| Formula | Space group | Case | experimental value | Method | Result |
|---|---|---|---|---|---|
| SnAg3 | Pm-3m, #221 | - | - | DFT (PBEsol) | elastic constant C44 33.11 GPa; Poisson's ratio (Hill average) 0.380; longitudinal speed of sound in a polycrystal 3.662 km/s; transverse speed of sound in a polycrystal 1.611 km/s; elastic Debye temperature 205.9 K |
| fcc Ir | - | pressure: 2.5 GPa | Ir (Fm-3m) at ambient pressure: volume = 14.15 Å³/atom (diffraction) | GFN1-xTB (tight binding) | volume 15 Å³/atom |